HSE06 run on La₇Co₂In₃ (space group Cmmm) finished: calculated band gap = 0.0 eV
G0W0 with spin-orbit coupling run on MgCdSe2 (space group Pna21) finished: calculated band gap = 3.0 eV
HSE06+D3 run on lead iodide (space group P3̄m1) finished: calculated band gap = 2.8 eV [measured: band gap 2.4 eV (approximate)]
PBEsol run on Ba4InSbO8 (space group Cmmm) finished: calculated band gap = 2.7 eV
r2SCAN run on Ba₉Sc₂Si₆O₂₄ (space group R3̄) finished: calculated band gap = 5.0 eV
HSE06 run on Sr₅Cu₂N₄ (space group P4/ncc) finished: calculated band gap = 0.8 eV
DD-r²SCANH with spin-orbit coupling run on barium tungstate (space group P2₁/c) finished: calculated band gap = 6.2 eV
HSE06+D3 run on antimony(III) oxyfluoride (space group Pbca) finished: calculated band gap = 4.4 eV
r2SCAN run on Nd₃Ir (space group Pnma) (remark: 4f levels left out) finished: calculated band gap = 0.0 eV
HSEsol run on Ca₇Ag₁₆HgTe₁₆ (space group C2/m) finished: calculated band gap = 0.7 eV
evGW0 run on silver gallium telluride (space group I4̄2d) finished: calculated band gap = 1.5 eV [measured: band gap 1.32 eV]
HSE06 run on Hf₃SiO₈ (space group P4̄3m) finished: calculated band gap = 6.0 eV